formula & space group & functional & result & observed \\
\hline
ZrCo₂ & Fd-3m & r2SCAN & volume 13.3 Å³/atom & volume 13.89 Å³/atom (diffraction) \\
FeCoNi₂ & Pmma & PBEsol & net moment 1.35 μB/atom & - \\